Simulation summary

Calculations on chalcopyrite ZnGeP2 (I-42d) with r²SCAN+rVV10 yield a maximum eigenvalue of the hole effective-mass tensor of 0.40 m_e, a vertical energy spacing from the valence band edge to the next band below of 0.08 eV, a smallest splitting between the lowest and next conduction bands near the conduction band minimum of 0.00 eV, a smallest energy separation to the next band among states near the valence band maximum of 0.00 eV and a limited DOS effective mass of electrons of 1.08 m_e. When it is measured, the hole mass is 0.5 m_e (chalcopyrite).
Calculations on La1 O4 P1 (P6222) with r2SCAN meta-GGA yield a ρ of 3.97 g/cm3, a signed distance to the hull of all other phases (positive above) of 36 meV/atom and an atomization energy per atom of 6.38 eV per atom. When La1 O4 P1 (monazite, P21/c) is measured, the density is 5.08 g/cm³ (calculated from cell).
With r2SCAN meta-GGA, we obtain for perovskite-type LaRh3B an electrical resistivity at 300 K of 23.0 micro-ohm cm.
Calculations on double perovskite Cs2AgAsCl6 (Fm-3m) with r2SCAN meta-GGA yield an electron DOS mass of 0.87 m_e, a minimum directional electron effective mass of 0.35 m_e, a maximum directional electron effective mass of 0.35 m_e, an energy separation to the next conduction band at the CBM of 2.24 eV, a hole DOS mass of 1.323 m_e and a mh* along the lightest direction of 0.487 m_e.
With r2SCAN meta-GGA, we obtain for Ba5 Ca3 F1 Nb9 O26 (Cm) (treated as non-magnetic) a formation energy of -3.10 eV per atom.
With the Bethe-Salpeter equation (on r²SCAN's bands), we obtain for Cl1 Cs1 F2 (R-3m) a Bethe-Salpeter binding energy Eb of the first singlet exciton of 3.872 eV, an energy offset ΔE of the lowest optically bright exciton from the lowest singlet state of 2190 meV, a splitting between the lowest singlet and the first non-dark singlet of 2190 meV, a total oscillator strength of the lowest bright exciton of 0.20 per nm³, a lowest bright exciton oscillator strength for optimally polarised light of 0.3 per nm³ and a ΔEST of 911.7 meV.
With r²SCAN+rVV10, we obtain for Sc1 Te4 (P4/mcc) a theoretical VBM–CBM gap of 0.00 eV.
Calculations on Mg2Hg (I41/amd) with r2SCAN meta-GGA yield an average volume per atom of 20.7 Å^3/atom. Experimentally, Mg2Hg (Pnma) has a volume of 21.05 Å³/atom (diffraction).